Computed values

| crystal | symmetry | functional | remark | result | measured |
|---|---|---|---|---|---|
| PtOTe | P3m1, no. 156 | LDA | doubtful: it includes the strain energy of another functional's geometry | E_form -0.37 eV per atom | - |
| GeS | P6̄m2, no. 187 | PBEsol | - | atomic volume 18.9 Å3/atom | GeS (Pnma): volume = 20.48 Å³/atom (diffraction) |